DFT results

Compound, Symmetry, System, Functional, Remark, Result, experiment
trigonal NbWSSe3, "P3m1, No. 156", "neutral W self-interstitial, 24-atom cell", optB86b-vdW, doubtful, density of states within about 0.4 eV of the Fermi energy 0.343 states/eV per atom, -
NaCdSb, Pnma, -, r2SCAN, -, lattice parameter a 7.992 Å; unit cell dimension b 4.743 Å; lattice parameter c 8.525 Å, -
α-WO3, "P4/nmm, No. 129", "neutral O vacancy (next to 1 W), 32-atom cell", r2SCAN, doubtful, cell spin magnetic moment 0.418 μ_B; maximum site-projected spin moment 0.060 μ_B, -
(1 1 0) cubic MgO surface, "Fm-3m, No. 225", 6.0 Å film, PBE, -, EA 2.77 eV, "MgO (rocksalt, Fm-3m): electron affinity 0.85 eV (300 K)"
tetragonal ThAl4C4, "I4/m, No. 87", "neutral C vacancy, 27-atom cell", r2SCAN, -, average nearest-neighbor outward relaxation at the defect site 0.091 Å; maximum host-atom displacement 0.233 Å, -
ScAlSb2, R3m, "(11-20) surface, 8.9 Å film", SCAN, "doubtful: the cells may differ in a second way, such as a distortion that only some of them made, so their differences needn't come from the stated change", EA 4.76 eV, -
(1 0 1) tetragonal BaFe2As2 surface, "I4/mmm, No. 139", 11.2 Å film, PBEsol, "doubtful: a missing or small moment may come from starting with too little spin, or none", E_vac − EF 4.21 eV, "BaFe2As2 (122-type iron arsenide, I4/mmm): work function 1.8 eV ((001) face, photoemission spectroscopy)"
CoAuSe4, P21/c, "(010) surface, 6.0 Å film", PBE, -, nearest-neighbor distance averaged over all atoms 2.417 Å; distance between the top and bottom atomic planes of the slab 4.532 Å; shortest nearest-neighbor distance 2.348 Å, -